DFT results

MACE-MPA-0 (machine-learned potential) gives ZrSiC2 [P3m1] (remark: without LO-TO splitting) a top zone-centre optical mode of 701 cm-1.

PBEsol gives alpha-molybdenum disilicide [I4/mmm] (remark: without LO-TO splitting) a top zone-centre optical mode of 434 cm-1. Experiment gives it a highest zone-centre phonon of 440 cm⁻¹ (Raman scattering).

PBEsol predicts that NbMo [Pm-3m] (remark: without LO-TO splitting) has a top zone-centre optical mode of 259 cm-1.

PET-MAD-S 1.6 (machine-learned potential) gives PbSb2P2I2 [R3m] (remark: without LO-TO splitting) a top zone-centre optical mode of 285 cm-1.